Calculated properties

| Crystal | Symmetry | Case | Method | Remark | Result | measured |
|---|---|---|---|---|---|---|
| Hf₃ZrC₄ | P4/mmm | - | MS1 | - | density of states within about 0.2 eV of the Fermi level 0.131 states/eV per atom | - |
| In₂CrN₃ | C2/m | - | DFT-HSE06 | doubtful | mean electron effective mass 0.41 m_e | - |
| VInF₃ | Pm3̄m | -1% (111) biaxial strain | DFT-HSE06 | - | volume 14.8 Å³/atom | - |
| Cu₂NiZrO₄ | P2/m | - | PBEsol+SOC | doubtful | mean electron effective mass 1.54 m_e | - |
| RbNaTa₂O₆ | Fm3̄m | constrained to the KNaTa₂O₆ lattice | r2SCANh | - | calculated band gap 3.45 eV | - |
| MoV₂TaC₄ | R3m | - | PET-OMat-S (machine-learned potential) | - | formation energy -0.34 eV/atom | - |
| stannic oxide | P3̄m1 | - | rev-vdW-DF2 | without LO-TO splitting | highest zone-center phonon frequency 491 cm-1 | SnO2 (rutile, P42/mnm): highest zone-centre phonon = 779.5 cm⁻¹ (powder, 80 K, Raman spectroscopy) |
| In₃Ga₃Al₂Sb₈ | R3m | - | DFT-PBEsol | - | lowest optical phonon at the zone centre (negative if imaginary) 20.21 cm⁻¹; mean lattice thermal conductivity at 300 K 8.738 W/(m K); lattice thermal conductivity across the c axis at 300 K 9.961 W/(m K); lattice thermal conductivity along the c axis at 300 K 6.291 W/(m K); mean lattice thermal conductivity at 300 K with a single isotope of each element 8.818 W/(m K) | - |